Computed values

formula & space group & case & functional & remark & result & expt. \\
\hline
ordered Sb$_2$Se$_{1.5}$Te$_{1.5}$ & - & freestanding sheet & DFT-LDA & doubtful & E$_{vac}$ − E$_{VBM}$ 5.3 eV & - \\
GeSi2C2Sn & P3m1 & neutral Cu interstitial, 24-atom cell & GGA-PBEsol & - & near-Fermi-level density of states (DOS, window half-width ≈ 0.4 eV) 0.173 states/eV per atom & - \\
Al$_5$GaP$_3$As$_3$ & P1, No. 1 & Sb incorporated on the As sublattice (site 2 of 3), 1-in-6 replacement & SevenNet-0 (machine-learned potential) & - & substitution energy E$_{sub}$ 0.8 eV & - \\
Mn3Sn & P63/mmc & - & GGA-PBE & - & largest on-site spin moment 1.741 Bohr magnetons & ordered moment = 3 μB (for Mn, by neutron diffraction) \\
R8 Si & R-3, No. 148 & neutral interstitial H, 32-site supercell & HSE03 & - & computed electronic gap between occupied and empty levels 0.000 eV & - \\
ordered Mg$_{0.5}$Zn$_{0.5}$O & P3m1, No. 156 & (11-20) surface plane, d$_{slab}$ = 4.9 Å & GGA-PBE & - & γ$_{surf}$ 1.1 J/m² & - \\
Al$_7$Cu & P2/m, No. 10 & Ga incorporated on the Al sublattice (site 2 of 5), 1-in-28 replacement & GGA-PBEsol & - & lattice parameter a 4.851 Å; lattice parameter b 2.841 Å; unit cell dimension c 9.133 Å; average distance from the impurity site to the 12 nearest atoms 2.841 Å; relative variation of the volume per atom 0.044 % & - \\
SnZn$_2$GeO$_6$ & R3, No. 146 & Li incorporated on the Zn sublattice (3-fold site), with 25% lithium & DFT-LDA & - & lattice parameter a 5.100 Å; unit cell dimension c 13.61 Å; average distance from the impurity site to the 3 nearest atoms 1.936 Å; relative variation of the volume per atom -1.315 % & - \\
ZrN & I4/mmm, No. 139 & neutral native N interstitial, (001) biaxial strain ε = -0.75%, 32-atom cell, Zr-rich limit & PET-MAD-S 1.6 (machine-learned potential) & - & formation energy 7.2 eV & - \\
In$_3$P$_2$Sb & P3m1, No. 156 & (11-20) surface plane, d$_{slab}$ = 6.5 Å & GGA-PBEsol & - & computed E$_g$ (direct) 0.538 eV & - \\
Ni2B & I4/mcm & neutral Ni vacancy, 24-atom cell & GGA-PBE & - & near-Fermi-level density of states (DOS, window half-width ≈ 0.4 eV) 0.639 states/eV per atom & - \\
SnCuMg & F-43m, No. 216 & Al incorporated on the Mg sublattice, 1-in-8 replacement & AM05 & doubtful: it includes the strain energy of another functional's geometry & substitution energy E$_{sub}$ 0.2 eV & - \\